DFT results

With N12, we obtain for Cs2Mg2KTlTe4 (Cm) an electron effective mass of 0.39 m₀. Calculations on Bi2O2Se (I4/mmm) (uniaxially strained by -0.8% along [100]) with hybrid DFT (HSE06) yield an electron effective mass of 0.19 m₀. In the lab, unstrained Bi2O2Se (tetragonal anti-ThCr2Si2 type, I4/mmm) shows an electron mass of 0.17 m_e (single crystal, in the basal plane, Shubnikov-de Haas). Calculations on Sc2TiVO6 (R3) with hybrid DFT (HSE06) (remark: not the ground state; doubtful) yield an electron effective mass of 2.93 m₀. Calculations on Ag2B2SSe3 (P1) (P1 chemical order, 50% hetero-pairs) with DFT (r2SCAN) yield an electron effective mass of 0.37 m₀. With r2SCAN+rVV10, we obtain for cubic WSnO4 an electron effective mass of 4.29 m₀. Calculations on Rb2SrCaAsP (Pm) (+3% strain along [100], no Poisson relaxation) with TM yield an electron effective mass of 0.24 m₀. Calculations on C8H7ClO2Ru (P-1) (biaxially strained by +2% in the (001) plane) with HSE06+D3(BJ) yield an electron effective mass of 3.01 m₀. With rev-vdW-DF2, we obtain for MgSnO3 (P4mm) an electron effective mass of 0.21 m₀. Calculations on C16H8N2 (P-1) with DFT (LDA) yield an electron effective mass of 2.31 m₀. Calculations on ZnSnCl6 (P3) with DFT (r2SCAN) yield an electron effective mass of 0.79 m₀. Calculations on LiReO4 (I41cd) with hybrid DFT (HSE06) (remark: doubtful) yield an electron effective mass of 5.01 m₀. With DFT (r2SCAN), we obtain for Sc3InAlN5 (R3m) (pressurized to 2 GPa) an electron effective mass of 0.49 m₀. Calculations on ScCuSe2 (R-3m) with TASK yield an electron effective mass of 0.93 m₀. Calculations on Ca2TeF2 (P-3m1) (biaxially strained by -0.5% in the (11-20) plane) with DFT (r2SCAN) yield an electron effective mass of 0.55 m₀. Calculations on Cs4Cu2PBi (Amm2) with DFT (LDA) yield an electron effective mass of 0.43 m₀. With PBEsol+D3(BJ), we obtain for C32H30O8S2 (P-1) (pressurized to 1.5 GPa) (remark: doubtful) an electron effective mass of 3.69 m₀. Calculations on Au2CdGeS4 (Pmn21) with DFT (r2SCAN) yield an electron effective mass of 0.49 m₀. Calculations on Rh4BiP3S4 (P1) (P1 chemical order, 42% hetero-pairs) with DFT (r2SCAN) yield an electron effective mass of 1.35 m₀. With DFT (r2SCAN), we obtain for InGa6P7 (I-4m2) an electron effective mass of 0.32 m₀. With r2SCAN+rVV10, we obtain for SrPb2Te3 (P-3m1) (lattice parameters set to SrSn2Te3 values) an electron effective mass of 0.20 m₀. Calculations on TlRbSn2O3 (R-3m) with rSCAN yield an electron effective mass of 0.42 m₀. Calculations on Sr2AgO2Br (R-3m) with hybrid DFT (HSE06) yield an electron effective mass of 0.55 m₀. Calculations on Cd4Pb3S6Se (R3m) (lattice parameters set to Cd4Hg3S6Se values) with DFT-PBEsol yield an electron effective mass of 0.31 m₀. With DFT (r2SCAN), we obtain for Mg2Zn3SSe4 (R3m) (biaxially strained by +1.5% in the (10-10) plane) an electron effective mass of 0.17 m₀.